| Compound | Symmetry | Case | Method | Result | measured |
|---|---|---|---|---|---|
| beta-GaAlO$_{3}$ | - | neutral O vacancy (next to 2 Al and 1 Ga), supercell of 30 atoms | GGA-PBE | computed largest eigenvalue gap in the neighborhood of the Fermi level 2.622 eV; computed HOMO-LUMO energy gap ΔE$_{HL}$ 2.622 eV | GaAlO3 (alloy, R-3c): band gap 6.45 eV (film, XPS energy-loss onset) |
| half-Heusler LiZnP | - | - | PW91 | computed largest eigenvalue gap in the neighborhood of the Fermi level 1.341 eV; computed HOMO-LUMO energy gap ΔE$_{HL}$ 1.341 eV | band gap 2.04 eV (half-Heusler) |
| orthorhombic Mo$_{2}$SSe$_{3}$ | No. 31 | As incorporated on the Se sublattice (site 1 of 3), 1 out of 12 | PBE+D3(BJ) | computed largest eigenvalue gap in the neighborhood of the Fermi level 0.391 eV; computed HOMO-LUMO energy gap ΔE$_{HL}$ 0.000 eV | - |
| PtS | P42/mmc | P substituting for S, 25% P | WC | computed largest eigenvalue gap in the neighborhood of the Fermi level 0.499 eV; computed HOMO-LUMO energy gap ΔE$_{HL}$ 0.000 eV | undoped PtS (P42/mmc): band gap 1.4 eV (powder, diffuse reflectance) |
| Mo4Se5S3 | P1 | - | rVV10 | computed largest eigenvalue gap in the neighborhood of the Fermi level 0.785 eV; computed HOMO-LUMO energy gap ΔE$_{HL}$ 0.785 eV | - |
| rhombohedral NaLiNb$_{2}$O$_{6}$ | No. 146 | neutral antisite Na on the Li sublattice, supercell of 40 atoms | GGA-PBEsol | computed largest eigenvalue gap in the neighborhood of the Fermi level 3.038 eV; computed HOMO-LUMO energy gap ΔE$_{HL}$ 3.038 eV | - |
| vacancy-ordered double perovskite Cs2PtBr6 | Fm-3m | In substituting for Pt, 1 in 4 | TPSS | computed largest eigenvalue gap in the neighborhood of the Fermi level 1.452 eV; computed HOMO-LUMO energy gap ΔE$_{HL}$ 0.000 eV | undoped Cs2PtBr6 (Fm-3m): optical gap 1.88 eV (powder) |
| cubic Cs$_{2}$TeCl$_{6}$ | No. 225 | - | GGA-PBEsol | computed largest eigenvalue gap in the neighborhood of the Fermi level 2.554 eV; computed HOMO-LUMO energy gap ΔE$_{HL}$ 2.554 eV | optical gap 3.15 eV (powder, 300 K, UV-vis absorption) |
| rhombohedral Ga$_{2}$ScInO$_{6}$ | No. 146 | neutral Sc vacancy, supercell of 40 atoms | PBEsol0 | computed largest eigenvalue gap in the neighborhood of the Fermi level 2.808 eV; computed HOMO-LUMO energy gap ΔE$_{HL}$ 1.413 eV; cell spin magnetic moment 3 Bohr magnetons; largest atomic spin magnetic moment 0.635 Bohr magnetons | - |
| monoclinic Ca$_{2}$WMoO$_{8}$ | No. 5 | - | r²SCAN | computed largest eigenvalue gap in the neighborhood of the Fermi level 3.941 eV; computed HOMO-LUMO energy gap ΔE$_{HL}$ 3.941 eV | - |
| trigonal Ga$_{2}$AlP$_{2}$As | No. 156 | - | HSE | computed largest eigenvalue gap in the neighborhood of the Fermi level 2.007 eV; computed HOMO-LUMO energy gap ΔE$_{HL}$ 2.007 eV | - |
| rhombohedral Y$_{2}$CdP$_{2}$Br$_{2}$ | No. 160 | - | HSE | computed largest eigenvalue gap in the neighborhood of the Fermi level 1.188 eV; computed HOMO-LUMO energy gap ΔE$_{HL}$ 1.188 eV | - |